Calculated properties

Calculations on tetragonal Ti$_{2}$TaN$_{3}$ (I4/mmm) with PET-OMAD-S (machine-learned potential) yield a shear modulus (VRH average) of 140.9 GPa, an isotropic Young's modulus in the Voigt–Reuss–Hill (VRH) scheme of 361.6 GPa, a single-crystal elastic constant C11 of 455.6 GPa, a single-crystal elastic constant C12 of 263.0 GPa, a single-crystal elastic constant C13 of 118.2 GPa and a single-crystal elastic constant C33 of 585.2 GPa.

Calculations on tetragonal Mg$_{2}$AgInSe$_{4}$ (I$\bar{4}$2m) (-1.5% biaxial strain in the (100) plane) with PBEsol (remark: without LO-TO splitting) yield a highest phonon wavenumber at q = 0 (without LO–TO splitting) of 284 cm-1.

With HSE06+D3, we obtain for antimonselite (Sb$_{2}$Se$_{3}$) (-2% uniaxial strain along [001]) a calculated minimum vertical band gap of 1.335 eV, a strain energy per atom of 1.159 meV atom⁻¹ and a uniaxial stress σ (positive in tension) of -0.665 GPa. Experimentally, unstrained Sb2Se3 (orthorhombic, Pnma) has a smallest direct gap of 1.17 eV (298 K).

With r2SCAN, we obtain for cubic ScTiAl$_{4}$ (F$\bar{4}$3m) (on the lattice of ScHfAl4) (remark: without LO-TO splitting) a highest phonon wavenumber at q = 0 (without LO–TO splitting) of 496 cm-1.

Calculations on tetragonal SrAgPd$_{2}$Ga (I$\bar{4}$m2) with PET-OMAD-S (machine-learned potential) yield a V/N of 20 Å3/atom.

With HSE06, we obtain for Mg2CoO3 (P-3m1) a Γ-point frequency of the computational cell's topmost phonon branch of 644.4 cm-1 and a largest on-site spin moment of 2.694 μB.

With PBEsol, we obtain for tetragonal CaSn$_{2}$S$_{3}$ (I4/mmm) (+1% uniaxial strain along [100]) a strain energy per atom of 0.543 meV atom⁻¹ and a uniaxial stress σ (positive in tension) of 0.744 GPa.

With LDA, we obtain for trigonal GaAl$_{2}$Sb$_{3}$ (P3m1) a V/N of 28 Å3/atom.

Calculations on cubic Ca$_{3}$ZnO (Pm$\bar{3}$m) with rMS-RPBEl yield a V/N of 24 Å3/atom.

Calculations on rhombohedral Mg$_{2}$HfGeSe$_{6}$ (R3) with PET-OMAD-S (machine-learned potential) yield a lowest zone-center optical phonon frequency (negative if imaginary) of 62.00 cm-1.

With MACE-MPA-0 (machine-learned potential), we obtain for tetragonal ordered Mg$_{0.5}$Cd$_{0.5}$Se (P$\bar{4}$m2) (-3.6% biaxial strain in the (001) plane, other dimensions held) a strain energy per atom of 22.99 meV atom⁻¹ and a mean biaxial stress (tension positive) of -3.845 GPa.

With r2SCAN, we obtain for cubic Mg$_{3}$FeO$_{4}$ (Pm$\bar{3}$m) (remark: not the ground state) a largest on-site spin moment of 3.449 μB.

Calculations on cubic Mg$_{4}$SiGeO$_{8}$ (F$\bar{4}$3m) with PBEsol yield a polycrystalline longitudinal elastic wave velocity v$_{l}$ of 9.007 km s⁻¹, a polycrystalline transverse sound velocity of 5.249 km s⁻¹ and a θ$_{D}$ from the mean sound velocity of 811.6 K.

With r2SCAN, we obtain for BeCd3S2Se2 (R3m) an a of 4.063 Å, a c lattice constant of 40.49 Å, a density of 4.891 g/cm³, a nearest-neighbor distance averaged over all atoms of 2.417 Å, a shortest Cd–neighbor distance in the first coordination shell of 2.515 Å and a d$_{max}$ from Cd to its first coordination shell of 2.627 Å.

With PBEsol, we obtain for rhombohedral ordered SnP$_{0.5}$As$_{0.5}$ (R3m) a hole conductivity effective mass (directional harmonic mean) of 0.379 m0, a single-crystal elastic constant C11 of 70.95 GPa, a single-crystal elastic constant C12 of 20.02 GPa, a single-crystal elastic constant C13 of 4.75 GPa and a single-crystal elastic constant C33 of 17.14 GPa.

With PBEsol, we obtain for tetragonal CuAl$_{3}$As$_{2}$Te$_{2}$ (P$\bar{4}$m2) a formation energy per atom of -0.4 eV atom⁻¹.

Calculations on triclinic MnCr$_{2}$S$_{4}$ (P$\bar{1}$) (on the lattice of MnCr2Se4) with r2SCAN (remark: doubtful) yield a largest on-site spin moment of 4.529 μB. Measurements on unstrained MnCr2S4 (Fd-3m) find an ordered moment of 4.7 μB (for Mn, at 4.2 K, by neutron diffraction).

With SCAN+rVV10, we obtain for trigonal YAgS$_{2}$ (P3m1) a formation energy per atom of -1.6 eV atom⁻¹.

Calculations on orthorhombic Ti$_{2}$LiSn (Cmmm) with r2SCAN yield a near-Fermi-level density of states (DOS, window half-width ≈ 0.4 eV) of 1.001 states/eV per atom and a Γ-point frequency of the computational cell's topmost phonon branch of 413.3 cm-1.

Calculations on rock-salt GaTe (Fm-3m) (+0.75% biaxial strain in the (001) plane) with PBEsol yield a near-Fermi-level density of states (DOS, window half-width ≈ 0.2 eV) of 0.394 states/eV per atom, an average band velocity magnitude at E$_{F}$ of 11.53 10⁵ m/s, a strain energy per atom of 0.716 meV atom⁻¹ and a mean biaxial stress (tension positive) of 0.791 GPa.

Calculations on KNaIn2I4 (P2/m) with SCAN (remark: doubtful: it includes the strain energy of another functional's geometry) yield a formation energy per atom of -1.1 eV atom⁻¹.

Calculations on tetragonal ZrTiNi$_{2}$Ge$_{4}$ (P4mm) (at 5 GPa) with HISS yield a calculated band-gap energy of 0.0 eV.

With optPBE-vdW, we obtain for Be2CdZn3Te6 (P3m1) (+1.5% shear strain between [1-100] and [11-20]) a strain energy per atom of 0.467 meV atom⁻¹ and a σ$_{shear}$ of 0.352 GPa.

With HSE06+D3, we obtain for montroydite (HgO) (Pnma) (+2% biaxial strain in the (001) plane) a calculated minimum vertical band gap of 2.993 eV, a strain energy per atom of 2.960 meV atom⁻¹ and a mean biaxial stress (tension positive) of 1.534 GPa.